Si6 Ta2 V1 in No. 21 was studied in DFT (PBEsol), where its average DOS within approximately ±0.2 eV of the Fermi level equals 0.396 states/eV per atom, its G$_{VRH}$ equals 149.3 GPa, its Young's modulus (Voigt–Reuss–Hill average) equals 355.9 GPa, its VRH Poisson's ratio equals 0.192, its polycrystalline longitudinal sound velocity equals 7.084 km/s and its v$_t$ (polycrystal) equals 4.375 km/s.

O8 Sc1 V2 Y1 in No. 82 (biaxially strained by +1.5% in the (001) plane, cell otherwise fixed) was studied in r2SCAN meta-GGA, where its strain energy equals 6.207 meV per atom and its mean in-plane stress (negative in compression) equals 5.720 GPa.

As measured, SnSe (Fm-3m) at ambient pressure has a volume of 27.27 Å³/atom (diffraction). tin selenide (SnSe) in No. 42 (at 3 GPa) was studied in DFT-LDA, where its volume equals 24.8 Å³ per atom.

Within DFT (PBEsol), Ge1 Sc2 Te1 in No. 166 is found to have a volume of 22.4 Å³ per atom.

Within PET-OMat-S (machine-learned potential), ScIn2N3 in Immm is found to have a lowest zone-centre optic mode frequency (negative when imaginary) of 125.8 cm^-1, an average κ$_L$ at 300 K of 8.803 W/m-K and an orientation-averaged phonon thermal conductivity at 300 K for isotopically pure material of 8.807 W/m-K.

Ge3Si2C in P3m1 (+0.5% biaxial strain in the (10-10) plane) was studied in r2SCAN meta-GGA, where its volume equals 18.3 Å³ per atom.

Within DD-RSH-CAM, Gd3CuAg2O6 in C2/m is found to have a net magnetic moment μ of 1.75 μ_B/atom.

F8 Mg1 Y2 in No. 12 was studied in r2SCAN meta-GGA (remark: without LO-TO splitting), where its highest phonon wavenumber at q = 0 (without LO–TO splitting) equals 606 cm^-1.